DFT results

Crystal; Space group; Case; Method; Result; experiment
Ti2Ta2NbRu5; P4/mmm; -; PBEsol; "unit-cell edge length a 3.055 Å; unit-cell parameter c 16.07 Å; mass density 11.69 g cm⁻³; mean NN distance 2.660 Å"; -
Cs2PbO3; Cmc2_1; at 2 gigapascals; PBEsol; "unit-cell edge length a 11.12 Å; lattice constant b 7.622 Å; unit-cell parameter c 6.009 Å; mass density 6.798 g cm⁻³; mean NN distance 2.359 Å; shortest bond length from Cs to its first coordination sphere 2.862 Å"; Cs2PbO3 (Cmc21): a = 11.32, b = 7.84, c = 6.05 Å (on the paper's own axes)
La3Cr5TiO14; P321; -; PBE+U; "unit-cell edge length a 8.136 Å; unit-cell parameter c 5.380 Å"; -
MgRuO3; R-3; -; PBE; "unit-cell edge length a 5.105 Å; unit-cell parameter c 14.31 Å; mass density 5.346 g cm⁻³; mean NN distance 2.022 Å; d_min(Ru–any atom) 2.022 Å"; -